Calculated properties

When Co replacing Ni (Co$_{\mathrm{Ni}}$) in Mg$_2$Sc$_3$Ni$_3$ (space group P6$_3$/mcm) (1 in every 12 substituted) is calculated with r²SCAN, the lattice constant a is 7.683 Å, the lattice constant c is 5.376 Å, the mean distance from the doped site to its 11 nearest neighbours is 2.802 Å and the change in volume per atom is -0.230 %.
We ran GGA-PBEsol on a slab model of the (10$\bar{1}$1) surface of Ba$_4$Au$_3$ (thickness ≈ 9 Å, Sr substituted for the outermost Ba) and found that its density of states within about 0.2 eV of the Fermi level is 0.997 states/eV per atom.
We ran HSE on the MgHfZrAg (110) surface (space group P4mm) (6.7 Å slab) (remark: doubtful: it includes the strain energy of another functional's geometry) and found that its surface energy is 1.65 J/m².
We ran MS0 on neutral antisite Hg on the Te sublattice (Hg$_{\mathrm{Te}}$) in HgTeSe$_2$ (space group C2/m) (vs. pure elements, 36 atoms/cell) (remark: doubtful: it includes the strain energy of another functional's geometry) and found that its defect formation energy is -0.09 eV.
We ran HSE on Sc$_2$ZrCoCu$_2$Al$_3$ (space group Amm2) and found that its energy of formation is -0.43 eV per atom.
When neutral antisite Pt on the Si sublattice (Pt$_{\mathrm{Si}}$) (site 4 of 8) in Ti$_6$PtNiSi$_8$ (space group Pm) (supercell of 32 atoms) is calculated with r2SCAN+rVV10, the density of states within about 0.4 eV of the Fermi level is 0.583 states/eV per atom.
We ran GGA-PBEsol on Cd4HgSSe4 (space group Imm2) and found that its shear modulus (Hill average) is 15.49 GPa, its Young's modulus (Hill average) is 42.38 GPa, its Poisson's ratio (Hill average) is 0.368, its longitudinal speed of sound in a polycrystal is 3.512 km/s and its transverse speed of sound in a polycrystal is 1.604 km/s.
We ran r²SCAN on Ta$_2$Nb$_2$Se$_3$S$_3$ (space group Pm) and found that its mean distance from Nb to its 6 nearest neighbours is 2.612 Å and its mean distance from Ta to its 6 nearest neighbours is 2.593 Å.
When a 2D sheet of tantalum diselenide (space group Cmce) (2-layer-thick film) is calculated with TM, the work function is 5.47 eV. Experimentally, TaSe2 (P63/mmc) has a work function of 5.5 eV (film, 4 layers, in-situ ultraviolet photoemission).
When neutral antisite Hf on the Bi sublattice (Hf$_{\mathrm{Bi}}$) in Hf$_3$Zr$_3$ZnBi$_2$ (space group P31m) (vs. pure elements, 27 atoms/cell) is calculated with PET-OMat-S (machine-learned potential), the defect formation energy is 2.13 eV.
When the MgPb$_3$S$_4$ (11$\bar{2}$0) surface (space group R$\bar{3}$m) (10.1 Å slab) is calculated with HSE, the mean distance to the nearest neighbour is 2.631 Å, the distance between the film's outermost nuclei is 8.518 Å and the shortest distance between two atoms is 2.418 Å.
When Sb replacing Ge (Sb$_{\mathrm{Ge}}$) in dinickel germanide (space group P6$_3$/mmc) (1 in every 12 substituted) is calculated with optB88-vdW, the density of states within about 0.4 eV of the Fermi level is 0.574 states/eV per atom.
We ran LDA on P replacing Te (P$_{\mathrm{Te}}$) (site 1 of 2) in Sc$_5$BiTe$_4$ (space group C2/m) (1 in every 12 substituted) (remark: doubtful: it includes the strain energy of another functional's geometry) and found that its substitution energy is -1.41 eV.
When the Cu$_2$ZnSiS$_3$Te (010) surface (space group Cm) (11.3 Å slab) is calculated with r²SCAN, the theoretical band gap is 1.80 eV.
We ran HSE on the Ba$_2$GeO$_2$S$_2$ (010) surface (space group P2$_1$/m) (6.1 Å slab) and found that its theoretical smallest direct gap is 4.364 eV.
We ran GGA-PBEsol on HfTaGe (space group I4/mmm) and found that its density of states within about 0.4 eV of the Fermi level is 0.463 states/eV per atom.
When the Ti$_3$Se$_4$ (010) surface (space group C2/m) (6.9 Å slab) is calculated with HSE (remark: doubtful: it includes the strain energy of another functional's geometry), the surface energy is 0.74 J/m².
When a neutral Se vacancy in HfSe (space group P63/mmc) (36-atom cell, Se-rich) is calculated with MS-PBEl (remark: doubtful: it includes the strain energy of another functional's geometry), the defect formation energy is 3.81 eV.
We ran GGA-PBEsol on Cd5S4Se (space group I-4) and found that its lowest optical phonon at the zone centre (negative if imaginary) is 52.90 cm⁻¹.
We ran r²SCAN on the (001) surface of Mg5Rh4Ga2 (space group P-1) (22.4 Å film) and found that its surface energy is 1.69 J/m².
We ran HISS on Mn$_2$Co$_8$Al$_5$In (space group P2/m) and found that its net moment is 1.06 μB per atom.
When BiSbTe2O7 (space group C2) is calculated with r²SCAN (remark: doubtful: two programs disagree under PBEsol), the mean electron mass is 0.77 electron masses.
When B replacing Ge (B$_{\mathrm{Ge}}$) in argutite (germanium dioxide) (dopant: B, 6.25%) is calculated with r2SCAN0 (remark: doubtful), the theoretical widest gap near the Fermi level is 3.143 eV. Experiment gives undoped GeO2 (rutile, P42/mnm) a band gap of 4.68 eV (10 K, optical absorption).
When the Hf$_4$PdCu (110) surface (space group P4/mmm) (9.0 Å slab) is calculated with HSE, the work function is 3.74 eV.